{"formula": "cerussite (lead carbonate)", "case": "pH: 5 9, window: concentration", "xc": "a Pourbaix diagram (r2SCAN, with tabulated energies of ions and oxides)", "largest thermodynamic driving force for aqueous decomposition ΔG_pbx from 0.6 to 1 V at pH 5 to 9 [eV atom⁻¹]": 0.03, "peak dissolved plus gaseous atom fraction on an O- and H-free basis for 5 ≤ pH ≤ 9 and 0.6 ≤ E ≤ 1 V [%]": 100, "volume of O-bearing solid decomposition products relative to the original material where it is least stable (pH 5 to 9, 0.6 to 1 V)": 0.0, "maximum log₁₀ solubility (mol/kg) for pH 5–9 and potentials from 0.6 to 1 V": -4.5}